Calculated properties

| Formula | Space group | Case | Theory | Remark | Result |
|---|---|---|---|---|---|
| Ga2InS4 | No. 1 | - | r2SCAN+rVV10 | - | ΔEf -0.8 eV per atom |
| PbCdTeO6 | P312 | - | HSE06 | - | calculated bandgap energy 2.1 eV |
| AsLiSeSr4Te2 | No. 194 | - | r2SCAN+rVV10 | - | density 4.57 g/cc; E_hull (compound itself excluded from the hull) 16 meV per atom; energy of cohesion 4.07 eV per atom |
| (10-10)-oriented Ga2LiRh4Sc surface | No. 166 | - | r2SCAN | - | surface energy σ 2.0 J/m² |
| MgMo3S4 | No. 1 | - | HSE06 | - | calculated minimum direct energy gap 2.05 eV; calculated SOC-corrected band gap 1.90 eV |
| TiVCo2SnBi | P-4m2 | (210) surface, no spin | r2SCAN | - | surface energy σ 1.9 J/m² |
| Ti4Mo3Co | R-3m | (01-18) surface | r2SCAN | - | surface energy σ 2.3 J/m² |
| Ba2TiSnO6 | Fm-3m | (211) surface | r2SCAN | - | surface energy σ 1.2 J/m² |
| (102)-oriented NiPd5 surface | No. 123 | - | r2SCAN | - | WF 4.9 eV |
| RbMnZnAs2 | I-4m2 | transition: Curie | r2SCAN | - | energy of the spin-disordered state relative to the magnetically ordered state 144 meV per spin; retention of local moment size upon spin disordering 98 %; pressure of the spin-disordered paramagnetic state relative to the magnetically ordered state -0.1 GPa |
| As2Ba3Cr2O5Sc2 | No. 139 | - | r2SCAN | - | V/N 18 Å3/atom |
| Be2MgSeTe2 | No. 156 | - | r2SCAN+rVV10 | - | V/N 24 Å3/atom |
| Ba16Cu7ThHfTe7O48 | P4/mmm | - | r2SCAN+U | - | total magnetic moment per atom 0.0 μB/atom |
| (100)-oriented AuNa7O12Si4 surface | No. 1 | - | r2SCAN | - | surface energy σ 0.4 J/m² |
| Au2CuTaTe4 | No. 28 | - | HSE06 with spin-orbit coupling | - | calculated bandgap energy 1.4 eV |
| Lu8O11 | P-1 | - | HSE06 | - | calculated minimum direct energy gap 1.29 eV |
| Ca3GeSi2O9 | P-1 | - | an estimate of Ce³⁺'s light (PBEsol ΔSCF and a learned potential's force constants) | - | estimated Ce³⁺ Stokes shift 0.27 eV; estimated bandwidth of each component of the Ce³⁺ emission doublet at 300 K 212 meV |
| (0001)-oriented CuSbY surface | No. 194 | - | r2SCAN | - | WF 2.4 eV |
| Cd2Zn2TeSe3 | C2 | - | derived from a search for surface states (r2SCAN+rVV10) | may differ on a face or cut of like energy | surface-to-bulk band gap ratio (semilocal DFT) 100 % |
| Ge2Ni4Zr | No. 136 | - | LDA | - | V/N 13 Å3/atom |
| B2BaMnO6 | No. 148 | - | r2SCAN+rVV10 | - | max. atomic moment 2.52 Bohr magnetons; spontaneous magnetization 0.00 T; ferromagnetic stabilization energy relative to the lowest competing magnetic order -1 meV per magnetic atom |
| As4BGa3 | No. 31 | - | r2SCAN | - | calculated bandgap energy 1.1 eV |
| MgSn2Se5 | P2/c | - | r2SCAN+rVV10 | - | V/N 26 Å3/atom |
| (110)-oriented Cd3K2Te4 surface | No. 6 | - | r2SCAN+rVV10 | - | surface energy σ 0.4 J/m² |
| Ca4SiTe2 | Cc | (111) surface | r2SCAN | may be polar | surface energy σ 0.6 J/m² |
| (100)-oriented MnO2Zn surface | No. 33 | - | r2SCAN | - | r2SCAN E_ads(NH3, molecular) -1.12 eV |
| Ba7CaFe16N32Sr16 | No. 1 | - | HSE06 | - | calculated bandgap energy 1.8 eV |
| NaOs3Si3Y | No. 129 | - | r2SCAN | the magnetic order is undecided | total magnetic moment per atom 0.0 μB/atom |
| Ba2MgSe3 | No. 62 | - | HSE06 | - | calculated minimum direct energy gap 2.86 eV; calculated SOC-corrected band gap 2.74 eV |
| Mo2O11V2 | No. 1 | - | r2SCAN+rVV10 | - | V/N 13 Å3/atom |
| Ca15CdZrSi7O32 | Pm | - | a learned potential, on a structure that the potential relaxed and DFT didn't | - | volume after relaxation with a machine-learning interatomic potential instead of DFT 13.67 Å3/atom; MLIP formation energy (MLIP-relaxed structure, no DFT relaxation) -3.348 eV per atom; energy relative to competing phases from a machine-learning potential, on a geometry optimized with the potential but not with DFT 47 meV per atom |
| (0001)-oriented N4Ta9 surface | No. 166 | - | r2SCAN | - | surface energy σ 2.8 J/m² |